Calculated properties

- monoclinic Ta4HfC5 (space group No. 12): PET-OMAD-S (machine-learned potential) formation energy -0.78 eV/atom
- orthorhombic copper germanium selenide (space group No. 44), under biaxial strain of -0.5% in the (001) plane: LDA volume 21.0 Å³/atom; vs observed: unstrained Cu2GeSe3 (Cc): volume = 21.48 Å³/atom (293 K, diffraction)
- Sb2Se3 (space group P21/m): PET-MAD-S 1.6 (machine-learned potential) (remark: doubtful: it relaxed to a cell whose proportions differ from the given one's by over 8%) volume 30.0 Å³/atom; vs observed: Sb2Se3 (Pnma): volume = 26.92 Å³/atom (diffraction)
- YInN2 (space group P4/nmm), +1.5% biaxial strain in the (001) plane: PBE (remark: doubtful) mean electronic relative permittivity 9.946